First-principles data

Formula & Symmetry & Case & Method & Remark & ΔE_f [eV per atom] & observed \\
\hline
rock-salt HfN & Fm-3m & - & DFT-r2SCAN & - & -1.88 & formation enthalpy = -88.2 kcal/mol (B1, 298 K) \\
Ge2BiSbSe5 & Cm, No. 8 & - & DFT-PBEsol & - & -0.24 & - \\
Pd2SiGe & Pmc21 & - & DFT-PBEsol & - & -0.55 & - \\
MgIn2SnN4 & Pm, No. 6 & - & DFT-PBEsol & - & -0.18 & - \\
Cu2InScO4 & P-3m1, No. 164 & - & DFT (LDA) & doubtful: it includes the strain energy of another functional's geometry & -2.00 & - \\
Hf2TiVO8 & Cm, No. 8 & - & DFT-r2SCAN & - & -3.40 & - \\
ordered SnS1.5Se0.5 & Pmn2_1, No. 31 & nanosheet, 1 layer & revPBE+D3 & doubtful: it includes the strain energy of another functional's geometry & -0.39 & - \\
Hf5C2N3 & I4/mmm, No. 139 & - & DFT-PBE & doubtful: it includes the strain energy of another functional's geometry & -1.62 & - \\
GeSb2S2Te2 & R3m, No. 160 & - & r2SCAN+rVV10 & - & -0.13 & - \\
ZrSnSe4 & P2/m, No. 10 & - & DFT (LDA) & - & -0.83 & - \\
Ti3Co2NiSi3 & Amm2, No. 38 & - & RPBE & doubtful: it includes the strain energy of another functional's geometry & -0.74 & - \\
W4As3Te2I3 & Pm & - & PET-OMAD-S (machine-learned potential) & doubtful: it includes the strain energy of another functional's geometry & 0.15 & - \\
Sc2In2AlN5 & C2/m, No. 12 & - & DFT-PBEsol & - & -0.97 & - \\
Ga2AlAs2Sb & Cm, No. 8 & - & DFT-PBE & - & -0.30 & - \\
YTaO4 & P2_1, No. 4 & - & LAK & doubtful: it includes the strain energy of another functional's geometry & -3.55 & YTaO4 (M' monoclinic, P2/c): formation enthalpy = -2067 kJ/mol (powder, 298 K, oxide melt solution calorimetry with literature oxide enthalpies) \\
Lu2TaNbO8 & P2, No. 3 & - & DFT-PBE & doubtful: it includes the strain energy of another functional's geometry & -3.15 & - \\
ZrWO4 & Pc, No. 7 & - & DFT-r2SCAN & - & -2.70 & - \\
Nb3CoNi7 & Cm, No. 8 & - & DFT (LDA) & doubtful: it includes the strain energy of another functional's geometry & -0.27 & - \\
In10SbP3As6 & P1, No. 1 & - & DFT-PBEsol & - & -0.17 & - \\
YSc5N6 & Cmmm, No. 65 & - & PET-MAD-S 1.6 (machine-learned potential) & - & -2.14 & - \\
Bi5SbSeTe8 & Cm & sheet, 1 layer & PET-OMat-S+D3(BJ) (machine-learned potential) & - & -0.15 & - \\
Bi2O2Te & I4/mmm, No. 139 & - & DFT-PBEsol & - & -0.94 & - \\
Hf2Ni2Sn & P4/mbm, No. 127 & - & DFT-r2SCAN & doubtful: it includes the strain energy of another functional's geometry & -0.58 & - \\
YOH & P4/nmm, No. 129 & - & DFT-PBE & - & -2.29 & - \\